Simulation summary

[PBE] Rb2Sn2O3 (space group #166), (0001) plane strained biaxially by +0.5%: energy relative to the unstrained structure = 0.241 meV/atom, average in-plane normal stress (+ tensile, − compressive) = 0.452 GPa
[AM05] cubic SrTiO3 (space group Pm-3m) (remark: doubtful): directionally averaged hole effective mass (harmonic mean) = 1.139 m_e
[PBEsol+U] Zn2SeTe (space group #156): directionally averaged hole effective mass (harmonic mean) = 0.217 m_e, GH = 24.88 GPa, modulus of elasticity (Hill average) = 64.92 GPa, elastic stiffness constant C11 = 90.31 GPa, elastic stiffness constant C12 = 41.06 GPa
[MACE-MPA-0 (machine-learned potential)] YLuTa2O8 (space group #3), (001) plane strained biaxially by +3%: energy relative to the unstrained structure = 12.20 meV/atom, average in-plane normal stress (+ tensile, − compressive) = 5.372 GPa
[PBE] Sc5NiSb3 (space group #193): density of states within about 0.4 eV of the Fermi energy = 0.932 states/eV per atom
[r2SCAN] NaMgAlO3 (space group #15): V/N = 11.3 Å³ per atom
[PBE] PtSi (space group #225): ΔHf = -0.33 eV per atom [lab value: PtSi (Pnma): formation enthalpy = -120 kJ/mol (298.15 K)]
[PBE+U] La4Fe3O10 (space group #139): lattice constant a = 3.980 Å, c = 28.15 Å
[PBE+U] Sr4VFe8O17 (space group #5): lattice constant a = 10.76 Å, b lattice parameter = 6.190 Å, c = 11.89 Å, conventional unit cell angle β = 98.70 degrees
[optB86b-vdW] B2 NiZn: V/N = 11.8 Å³ per atom [lab value: volume = 12.30 Å³/atom (diffraction)]
[PET-OMat-S (machine-learned potential)] YAl4N5 (space group #166): ΔHf = -1.19 eV per atom
[RPBE] YScHf2O7 (space group #5) (remark: doubtful): directionally averaged hole effective mass (harmonic mean) = 2.071 m_e
[r2SCAN] HfMo2CN2 (space group #156): D_calc = 10.55 g/cm^3, average nearest-neighbour interatomic distance = 2.171 Å, lattice constant a = 3.084 Å, c = 7.837 Å, mean Mo-site bond distance (CN = 6) = 2.203 Å
[PBEsol] Sc3BiO6 (space group R-3), R3 order with 12% unlike pairs: directionally averaged hole effective mass (harmonic mean) = 1.415 m_e, energy measured from that of the R3 ordering with an unlike-pair fraction of 50% = 17.83 meV/atom
[MACE-MPA-0 (machine-learned potential)] InGa2Al3N6 (space group P31m): GH = 97.49 GPa, modulus of elasticity (Hill average) = 245.0 GPa, elastic stiffness constant C11 = 309.2 GPa, elastic stiffness constant C12 = 113.9 GPa, elastic stiffness constant C13 = 78.07 GPa, elastic stiffness constant C33 = 352.4 GPa
[HSE06@PBE] Hf3ZrO8 (space group Amm2), +3.38% shear strain between [010] and [100]: calculated Eg = 6.24 eV